Simulation summary

The (001) face of NaCl-type NpAs (t_film = 5.7 Å) was studied in PBEsol, where its magnetic moment equals 1.97 μB/atom.
The (10-10) face of hexagonal CoS (t_film = 14.3 Å) was studied in rev-vdW-DF2, where its work function equals 5.27 eV. In experiments on CoS (P63/mmc), the work function is 4.21 eV (powder, UPS).
Cu substituting for Mn in H2MnSeO5 in C2/c (1 in 4) was studied in r2SCAN (remark: not the ground state), where its lattice constant a equals 7.138 Å, its lattice constant b equals 8.114 Å, its lattice constant c equals 7.788 Å, its mean distance from the doped site to its 6 nearest neighbours equals 2.124 Å and its change in volume per atom equals -1.210 %.
Sr3Mg2Au3Sn in #38 was studied in r2SCAN+SOC (remark: doubtful: it includes the strain energy of another functional's geometry), where its formation energy equals -0.69 eV/atom.
Within r2SCAN, ε-Ti2N in #136 is found to have a volume of 12.3 Å³/atom. Experimentally, it has a volume of 12.37 Å³/atom (diffraction).
Within HSE06, a neutral hydrogen interstitial in ordered Cd0.375Zn0.625Se in #25 (32-site supercell) (remark: doubtful) is found to have a theoretical widest gap near the Fermi level of 0.374 eV, a net spin moment of the cell of 0.500 μB and a largest spin moment on one atom of 0.263 μB.
The (10-10) face of LaIrSn in #189 (t_film = 6.4 Å) was studied in HSE06, where its density of states within about 0.2 eV of the Fermi level equals 0.491 states/eV per atom.
A titanium substitutional on yttrium in YNiIn in #157 (1/9 substitution) was studied in r2SCAN+SOC (remark: doubtful: it includes the strain energy of another functional's geometry), where its substitution energy equals 1.02 eV.